Q: What does PBE give for a neutral missing gallium atom (VGa) in zincblende gallium monophosphide (F4̄3m, cubic) (supercell of 32 atoms) (remark: doubtful: the moment doesn't fit the electron count, so bands are partly filled on this k-mesh)?
A: The net spin moment of the cell is 1.877 μB and the largest spin moment on one atom is 0.135 μB.

Q: What does r²SCAN+SOC give for a sheet of InGaSe2 (R3m) (2 layers) (remark: doubtful)?
A: The ionization energy is 5.57 eV.

Q: What does PBE give for monoclinic Be₃Zn₃S₄Se₂ (Cm, monoclinic)?
A: The volume is 18.3 Å³/atom.

Q: What does RPBE give for a (101)-oriented surface of cooperite (platinous sulfide) (9.2 Å thin film)?
A: The ionization energy is 5.35 eV.

Task: estimate the PBEsol result for a neutral tin-on-titanium antisite (SnTi) (next to 6 N) in trigonal Ti₂SnCN₂ (P3m1, trigonal) (supercell of 24 atoms).
Answer: mean outward shift of the defect site's first shell of neighbours 0.028 Å and largest shift of a host atom 0.054 Å

Q: What does PBEsol give for a neutral missing zinc atom (VZn) in trigonal ordered Mg₀.₅Zn₀.₅O (P3m1, trigonal) (supercell of 36 atoms)?
A: The net spin moment of the cell is 2 μB and the largest spin moment on one atom is 0.232 μB.

Task: estimate the LDA result for the (001) surface of PtSn4 (Ccce) (9.6 Å film).
Answer: density of states within about 0.2 eV of the Fermi level 0.594 states/eV per atom

Task: estimate the r2SCAN result for monoclinic NiPdSi₂(100) surface (P2₁, monoclinic) (9.0 Å thin film).
Answer: surface energy 0.84 J/m2

Q: What does PBE give for IrSe2 (C2/m)?
A: The volume is 19.9 Å³/atom.
Measurements on IrSe2 (Pnma) find a volume of 19.35 Å³/atom (diffraction).

Q: What does PBEsol give for Pb substituting for Cr in WCr2P3 (P-6m2) (1 in 8)?
A: The lattice constant a is 3.191 Å, the lattice constant c is 9.261 Å, the mean distance from the doped site to its 6 nearest neighbours is 2.593 Å and the change in volume per atom is 7.083 %.

Task: estimate the PET-MAD-S 1.6 (machine-learned potential) result for an ultrathin sheet of trigonal HfPt₃Se₄Te₄ (P3m1, trigonal) (1 layer thick) (remark: doubtful: it includes the strain energy of another functional's geometry).
Answer: energy of formation -0.53 eV/atom

Q: What does PBE give for monoclinic GeSiN₂O(100) surface (P2₁, monoclinic) (9.7 Å thin film)?
A: The mean distance to the nearest neighbour is 1.691 Å and the distance between the film's outermost nuclei is 8.142 Å.

Task: estimate the r2SCAN result for bcc zirconium.
Answer: calculated band gap 0.00 eV
In the lab, it shows a band gap of 0 eV (β (bcc), metallic, no gap).

Task: estimate the HSE06 result for rocksalt potassium fluoride.
Answer: calculated smallest direct gap 8.313 eV
In experiments on it, the band gap is 10.9 eV.

Q: What does PBEsol give for orthorhombic PtNiZn₂ (Pmmm, orthorhombic) (remark: without LO-TO splitting)?
A: The top optical phonon is 234 cm-1.

Task: estimate the LDA result for monoclinic SnSi₂CGe₂ (Cm, monoclinic) (remark: doubtful: it includes the strain energy of another functional's geometry).
Answer: energy of formation 0.29 eV/atom

Task: estimate the r²SCAN+D3(BJ) result for a sheet of CdCl2 (R-3m) (1 layer).
Answer: calculated smallest direct gap 4.705 eV
Experiment gives bulk CdCl2 (R-3m) a band gap of 6.4 eV (single crystal, near-normal-incidence reflectance).

Task: estimate the PBEsol result for monoclinic TiTaSi₄(001) surface (P2/c, monoclinic) (8.3 Å thin film).
Answer: work function 4.29 eV

Task: estimate the PBEsol result for tetragonal CoAg₂Cu(110) surface (P4mm, tetragonal) (7.7 Å thin film).
Answer: density of states within about 0.2 eV of the Fermi level 0.766 states/eV per atom, spin polarisation near the Fermi level -63.86 % and largest spin moment on one atom 1.808 μB

Q: What does PBE give for neutral copper in an interstitial position (Cuᵢ) in trigonal ordered Ge₀.₅SiSn₀.₅C (P3m1, trigonal) (supercell size: 24 atoms, reference: pure elements) (remark: doubtful: it includes the strain energy of another functional's geometry)?
A: The defect formation energy is 2.47 eV.

Task: estimate the rVV10 result for a neutral tungsten-on-tantalum antisite (WTa) in rhombohedral ordered Ta₀.₅Nb₀.₅W₂.₅Mo₀.₅ (R3m, rhombohedral) (supercell size: 32 atoms, reference: pure elements) (remark: doubtful: it includes the strain energy of another functional's geometry).
Answer: defect formation energy 0.07 eV

Task: estimate the PBE+D3(BJ) result for an ultrathin sheet of monoclinic ordered Zr₀.₅Ti₀.₅Se₂ (P2/m, monoclinic) (1 layer thick).
Answer: mean distance to the nearest neighbour 2.592 Å, height between the outermost atoms 3.215 Å, lattice constant a 3.619 Å and lattice constant b 6.268 Å

Task: estimate the HSE06@PBE result for monoclinic GaAlO₃.
Answer: calculated band gap 5.16 eV
In the lab, GaAlO3 (alloy, R-3c) shows a band gap of 6.45 eV (film, XPS energy-loss onset).

Q: What does PBE give for tetragonal Ca₄ZnO₅(110) surface (I4/m, tetragonal) (5.3 Å thin film)?
A: The ionization energy is 3.20 eV.

Q: What does RPBE give for indium at the silicon position (InSi) in monoclinic GeSi₂O₆ (C2, monoclinic) (site fraction 1/8) (remark: doubtful: it includes the strain energy of another functional's geometry)?
A: The substitution energy is 6.78 eV.

Task: estimate the PET-MAD-S 1.6+D3(BJ) (machine-learned potential) result for Y2Sc5N7 (C2/m).
Answer: energy of formation -2.20 eV/atom

Task: estimate the LAK result for trigonal Ti₄Al₂CN (P3̄m1, trigonal).
Answer: density of states within about 0.4 eV of the Fermi level 0.391 states/eV per atom

Task: estimate the PBEsol+D3(BJ) result for a neutral missing lithium atom (VLi) (11-fold site) in hexagonal Li₃Bi (trilithium bismuthide) (P6₃/mmc, hexagonal) (24-atom supercell, Li-rich conditions).
Answer: defect formation energy 1.54 eV

Q: What does PET-MAD-S 1.6+D3(BJ) (machine-learned potential) give for orthorhombic ordered Cd₀.₇₅Zn₀.₂₅Te₀.₅S₀.₅ (Cmm2, orthorhombic)?
A: The volume is 27.8 Å³/atom.

Q: What does PBEsol give for a neutral missing hafnium atom (VHf) in t-hafnium(IV) oxide (24-atom supercell at -3% (001) epitaxial strain)?
A: The net spin moment of the cell is 4 μB and the largest spin moment on one atom is 0.559 μB.

Task: estimate the PBE result for hexagonal ordered Ta₀.₅Nb₀.₅C (P6̄m2, hexagonal).
Answer: elastic constant C13 135.0 GPa, elastic constant C33 710.1 GPa and elastic constant C44 60.70 GPa

Q: What does PW91 give for rhombohedral ordered Cs₀.₅K₀.₅Br(112̄0) surface (R3̄m, rhombohedral) (9.9 Å thin film)?
A: The calculated band gap is 3.77 eV.